Formula; Space group; Case; expt.; Functional; Remark; Result
BaSrZrTiO6; Pmmm; -; -; MS2; -; calculated band gap 2.7 eV
Zn3SeTe2; No. 156; gallium atom occupying a zinc lattice site (site 5 of 6), 16.7% Ga doping; -; DFT (r2SCAN); -; "lattice constant a 4.222 Å; lattice constant c 21.33 Å; mean distance from the doped site to its 4 nearest neighbours 2.775 Å; change in volume per atom 3.129 %"
rock-salt SnSe; Fm-3m; (001) surface, 8.9 Å film; SnSe (orthorhombic (GeS-type, Pnma)): electron affinity = 4.03 eV ((100) face, photoemission plus optical absorption); hybrid DFT (HSE06); doubtful: the step to a band edge, which was taken from another method's bands, may not hold here; electron affinity 3.6 eV
Al3S4; No. 141; lead atom occupying an aluminum lattice site (6-fold site), 1/12 substitution; -; DFT (PBE); doubtful: it includes the strain energy of another functional's geometry; substitution energy 1.6 eV
Si2GeC; No. 24; -; -; GFN1-xTB (tight binding); -; "shear modulus (Hill average) 61.64 GPa; Young's modulus (Hill average) 157.4 GPa; energy of mixing from Si3Ge and GeC3 in the P-4m2 structure 9.482 meV/atom"
monoclinic GaAlO3; C2/m; (100) surface, 17.5 Å film; -; rSCAN; doubtful: it includes the strain energy of another functional's geometry; surface energy 0.8 J/m2
NiPtMn2; No. 139; -; -; DFT (PBE); "not the ground state; doubtful"; energy of mixing from NiMn and PtMn in the P4/mmm structure 4.914 meV/atom
W4GaS8; No. 216; (001) face, d_slab = 14.7 Å; -; PW91; doubtful: it includes the strain energy of another functional's geometry; surface energy 0.4 J/m2
Ti2Sn2S7Se; No. 156; neutral missing titanium atom (next to 6 S), 36 atoms per supercell; -; DFT-LDA; -; "net spin moment of the cell 0.000 μB; largest spin moment on one atom 0.000 μB"
Zr3CN2; No. 2; sulfur atom occupying a nitrogen lattice site (site 1 of 3), 1/8 substitution; -; DFT (PBEsol); -; density of states within about 0.4 eV of the Fermi level 0.290 states/eV per atom
IrPdSi2; No. 31; (100) face, d_slab = 5.2 Å; -; DFT (r2SCAN); doubtful: it includes the strain energy of another functional's geometry; surface energy 1.9 J/m2
Zr3Si3N8; No. 146; neutral missing nitrogen atom (next to 3 Si), 28 atoms per supercell; -; DFT (PBEsol); -; "net spin moment of the cell 0.998 μB; largest spin moment on one atom 0.071 μB"
ordered Cs0.5K0.5F; No. 123; -; -; B3LYP; doubtful: it includes the strain energy of another functional's geometry; energy of mixing from CsF and KF in the Fm-3m structure 58.52 meV/atom
SrCuP; P63/mmc; Pb substituting for Cu, 1 in 8; -; TPSS; -; density of states within about 0.4 eV of the Fermi level 0.207 states/eV per atom
TaTiN2; No. 174; bismuth atom occupying a tantalum lattice site (3-fold site), 11.1% Bi doping; -; LAK; -; density of states within about 0.4 eV of the Fermi level 0.311 states/eV per atom
Janus PtSSe; P3m1; sheet, 2 layers; -; DFT-LDA; doubtful; ionization energy 5.9 eV
CaCo2P2; I4/mmm; (100) surface, 7.7 Å film; -; DFT (PBE); -; "mean distance to the nearest neighbour 2.293 Å; distance between the film's outermost nuclei 6.360 Å; shortest distance between two atoms 2.122 Å"
RbAuI3; C2/m; (100) surface, 11.7 Å film; -; DFT (r2SCAN); -; surface energy 0.1 J/m2
K2TaAsO6; No. 225; -; -; MACE-MPA-0 (machine-learned potential); -; "shear modulus (Hill average) 122.6 GPa; Young's modulus (Hill average) 293.4 GPa"
GaAl2As2P; No. 8; -; -; MACE-MPA-0+D3(BJ) (machine-learned potential); -; "shear modulus (Hill average) 38.79 GPa; Young's modulus (Hill average) 101.5 GPa; highest zone-centre vibration of the computed cell 406.4 cm⁻¹; energy of mixing from GaAl2P3 and GaAl2As3 in the Imm2 structure -3.361 meV/atom"
wurtzite CdO; P63mc; neutral O interstitial, under -1% of biaxial strain in the (0001) plane, 36-atom cell, Cd-rich; -; SCAN; doubtful: it includes the strain energy of another functional's geometry; defect formation energy 3.8 eV
TiNb2CN2; P-3m1; -; -; vdW-DF-cx; -; density of states within about 0.4 eV of the Fermi level 0.428 states/eV per atom
HfNb2; P-3m1; -; -; DFT (PBE); -; density of states within about 0.4 eV of the Fermi level 1.456 states/eV per atom
GeCr2SiTe6; No. 146; -; -; PBE+D3(BJ); -; "lattice constant a 6.790 Å; lattice constant c 19.88 Å; density 6.090 g/cm³; mean distance to the nearest neighbour 2.553 Å; mean spacing of the layers 6.626 Å"